Simulation summary

Q: What does PBE+D3(BJ) give for TiMo<sub>2</sub>VS<sub>8</sub> [P-6m2]?
A: The formation enthalpy is -1.06 eV per atom.

Task: estimate the r²SCAN result for MgZn<sub>3</sub>O<sub>4</sub> [Pm] (at 6 gigapascals).
Answer: calculated band-gap energy 1.84 eV
Measurements on Mg0.25Zn0.75O (alloy, wurtzite, P63mc) find a band gap of 3.8 eV (film, 300 K, optical absorption).

Task: estimate the PBEsol result for Heusler TiFe2Sn [Fm-3m] (-0.5% biaxial strain in the (001) plane).
Answer: volume per atom 13.1 Å³/atom
In the lab, unstrained TiFe2Sn (Fm-3m) shows a volume of 14.01 Å³/atom (diffraction).

Task: estimate the PBE result for CePt<sub>2</sub>Si<sub>2</sub> [P4/nmm] (remark: doubtful).
Answer: density of states N(E) averaged over approximately E<sub>F</sub> ± 0.2 eV 1.090 states/eV per atom

Task: estimate the PBE result for K<sub>2</sub>AgCoF<sub>6</sub> [Fm-3m].
Answer: formation enthalpy -2.08 eV per atom

Task: estimate the PBE result for Hf<sub>2</sub>TiSiO<sub>8</sub> [I-4m2] (sheared by +3.6% between the [110] and [001] axes).
Answer: reciprocal of the direction-averaged inverse hole effective mass 4.146 m0

Q: What does PBE0@PBE give for SnGeO<sub>4</sub> [Cmmm] (under biaxial strain of +0.5% in the (001) plane)?
A: The calculated minimum direct energy gap is 3.432 eV.

Task: estimate the PBEsol result for Mg<sub>2</sub>CdZnO<sub>4</sub> [R-3m].
Answer: elastic stiffness constant C<sub>33</sub> 298.0 GPa, elastic stiffness constant C<sub>44</sub> 65.18 GPa, ν<sub>H</sub> 0.295, longitudinal sound speed in the polycrystalline material 6.716 km s⁻¹, aggregate shear-wave velocity V<sub>S</sub> 3.620 km s⁻¹ and Debye temperature from elastic constants 552.1 K

Q: What does PW91 give for ZnMnSe<sub>2</sub> [R3m]?
A: The formation enthalpy is -0.51 eV per atom.

Task: estimate the PBEsol result for a two-dimensional (2D) nanosheet of In<sub>4</sub>Ga<sub>2</sub>Se<sub>5</sub>S (both in-plane lattice constants changed by +0.75%) (remark: doubtful).
Answer: reciprocal of the direction-averaged inverse hole effective mass 2.700 m0

Q: What does r²SCAN give for C15 ThRu<sub>2</sub> (+2% biaxial strain parallel to (001), zero out-of-plane strain)?
A: The lowest zone-centre optic mode frequency (negative when imaginary) is 32.79 cm^-1.

Task: estimate the LDA result for IrAu [Pm-3m].
Answer: density of states N(E) averaged over approximately E<sub>F</sub> ± 0.2 eV 1.483 states/eV per atom and largest local magnetic moment (spin contribution) 0.001 μB